DFT results

Crystal; Space group; Case; Functional; Result; measured
B2 LiF; -; -; HSE06; calculated direct band gap 10.92 eV; LiF (Fm-3m): band gap 14.2 eV (single crystal, direct)
InNa₂Sb; Fm3̄m; -; r²SCAN+rVV10; magnetic moment 0.00 Bohr magnetons per atom; -
CaBa₂B₆O₁₂; R3̄; -; r²SCAN; calculated band gap E_g 5.71 eV; optical gap 6.97 eV (single crystal, UV transmission cutoff)
GdIBr; R3m; -; r²SCAN+rVV10; "volumetric mass density 6.09 g/cc; cohesive energy per atom 4.15 eV atom⁻¹"; -
BaCaZr2O6; Pmc21; -; r²SCAN; "rigidity modulus 85.7 GPa; elastic modulus 217 GPa"; -
Fe₃W₂Si; P6₃/mmc; -; r²SCAN; V/N 12.6 A^3/atom; -
alpha-quartz GeO₂; P3₁21; -; PBE; V/N 14.4 A^3/atom; volume 13.54 Å³/atom (298 K, diffraction)
TaHfC; R3̄m; -; rev-vdW-DF2; V/N 14.9 A^3/atom; -
CoGeF₈; Imm2; element: Li; r²SCAN; "average binding energy of interstitial Li 6.45 eV atom⁻¹; average Li intercalation voltage 6.45 V; volumetric strain ΔV/V_0 due to filling with Li 7.5 %; inserted Li per f.u. 1; E_hull of the Li-filled phase (that phase excluded from the hull) 52 meV/atom"; -
CoMgSi; P4/nmm; -; r²SCAN; "volumetric mass density 4.26 g/cc; formation energy ΔE_cp relative to the most competing phases 1 meV/atom; cohesive energy per atom 4.02 eV atom⁻¹; density of states at the Fermi level 0.39 per eV per atom"; -
PbTa₄As₃; Pmm2; -; r²SCAN; bulk modulus 162 GPa; -
AgBa₂NaH₆; Fm3̄m; -; r²SCAN; "volumetric mass density 4.66 g/cc; formation energy ΔE_cp relative to the most competing phases 48 meV/atom; cohesive energy per atom 2.60 eV atom⁻¹"; -
PbLiF₃; R3c; -; r²SCAN+rVV10; V/N 11.9 A^3/atom; -
FeTi₂Si₂; P4/mbm; -; r²SCAN; formation energy -0.67 eV atom⁻¹; -
NiHf₂; I4/mcm; -; PBE; "volumetric mass density 12.76 g/cc; formation energy ΔE_cp relative to the most competing phases 5 meV/atom; cohesive energy per atom 6.19 eV atom⁻¹; density of states at the Fermi level 0.92 per eV per atom"; -
PtNiSr₂O₆; C2/m; -; r²SCAN; magnetic moment 0.40 Bohr magnetons per atom; -
CaPd3Al2; P6/mmm; -; r²SCAN; V/N 17.7 A^3/atom; -
Bi₂PbSr₄Rb₂; I4/mmm; -; r²SCAN; "volumetric mass density 4.54 g/cc; formation energy ΔE_cp relative to the most competing phases -13 meV/atom; cohesive energy per atom 2.59 eV atom⁻¹"; -
CrMn₂K₂S₄; Ibam; -; HSE06; electronic band gap at the HSE06 level 2.00 eV; -
Rh₆BaB₄; P6/mmm; -; r²SCAN; "volumetric mass density 8.38 g/cc; density of states at the Fermi level 0.25 per eV per atom"; -
Au₃Rb₃P₂; R3̄m; -; PBE; formation energy -0.51 eV atom⁻¹; -
CrNbSi; P6̄2m; -; r²SCAN; "rigidity modulus 113.2 GPa; elastic modulus 279 GPa"; -
MoFe₂O₄; Imma; -; r²SCAN+U; "highest magnetic moment on any atom 3.47 μ_B; net magnetization 0.00 T; energy change from FM to the most stable non-FM ordering -84 meV per magnetic atom"; MoFe2O4 (inverse spinel, Fd-3m): saturation moment per atom 0.0257 μB (0 K)
Pb2Hg3CrO8; P21/c; -; r²SCAN+rVV10; V/N 16.2 A^3/atom; volume 16.86 Å³/atom (293 K, diffraction)